DFT results

| crystal | symmetry | case | method | ionization potential [eV] | observed |
|---|---|---|---|---|---|
| ordered GeS0.5Se0.5 | P2_1/m | free-standing 2D crystal, 1L nanosheet | DFT-PBE | 4.61 | GeS0.5Se0.5 (alloy, Pnma): ionisation energy 5.6 eV (XPS) |